DFT results

Al2As3Ga [#44] | PBEsol | lattice constant a 4.023 Å | lattice constant b 12.06 Å | lattice constant c 5.684 Å | density 4.195 g/cm³ | mean distance to the nearest neighbour 2.461 Å | mean distance from Al to its 4 nearest neighbours 2.460 Å
SSeZn2 [#156], P dopant on a S site (P_S) (site 4 of 4), with 8.33% phosphorus | PBEsol | lattice constant a 3.879 Å | lattice constant c 25.54 Å | mean distance from the doped site to its 4 nearest neighbours 2.301 Å | change in volume per atom 0.009 %
Cd4MgSe5 [#8] | PBE | lattice constant a 7.545 Å | lattice constant b 4.362 Å | lattice constant c 17.93 Å | density 4.937 g/cm³ | mean distance to the nearest neighbour 2.656 Å | mean distance from Mg to its 4 nearest neighbours 2.620 Å
Al3AsSb2 [#156], Se dopant on a Sb site (Se_Sb) (site 3 of 4), substituted fraction x = 1/12 | PBEsol | lattice constant a 4.223 Å | lattice constant c 20.89 Å | mean distance from the doped site to its 4 nearest neighbours 2.564 Å | change in volume per atom -0.872 %
vacancy-ordered double perovskite I6PtRb2 | PBEsol | lattice constant a 11.14 Å; vs observed: a = 11.217 Å (diffraction)
orthorhombic Ag2O4S [#70] | PBE | lattice constant a 5.658 Å | lattice constant b 11.80 Å | lattice constant c 12.27 Å | density 5.056 g/cm³ | mean distance to the nearest neighbour 1.727 Å | shortest distance between two atoms 1.500 Å; vs observed: a = 5.82 Å (oF56, on the paper's own axes), density 5.45 g/cm³ (orthorhombic)
GaInO3 [#155] | PBE | lattice constant a 5.338 Å | lattice constant c 14.11 Å | density 6.656 g/cm³ | mean distance to the nearest neighbour 2.054 Å | mean distance from Ga to its 6 nearest neighbours 2.052 Å
Bi3SbTe6 [Cm] | PBE+D3(BJ) | lattice constant a 20.18 Å | lattice constant b 4.354 Å | lattice constant c 7.549 Å | density 7.639 g/cm³ | mean distance to the nearest neighbour 3.068 Å | β of the conventional cell 97.12 °
Ba2LaNbO6 [#12] | PBE | lattice constant a 10.60 Å | lattice constant b 6.136 Å | lattice constant c 6.203 Å | density 6.062 g/cm³ | mean distance to the nearest neighbour 2.197 Å | β of the conventional cell 125.1 °
LiBiO3 [R-3c] | PBEsol | lattice constant a 5.405 Å | lattice constant c 14.22 Å | density 7.309 g/cm³ | mean distance to the nearest neighbour 1.952 Å | shortest distance between two atoms 1.912 Å
CsCl-type AlSc | PBEsol | lattice constant a 3.344 Å; vs observed: a = 3.45 Å (CsCl type, 298 K)
hexagonal GaN | PBEsol | lattice constant a 3.181 Å | lattice constant c 5.184 Å | density 6.120 g/cm³ | mean distance to the nearest neighbour 1.945 Å | shortest distance between two atoms 1.945 Å; vs observed: a = 3.19, c = 5.189 Å, density 6.1 g/cm³ (wurtzite, 300 K)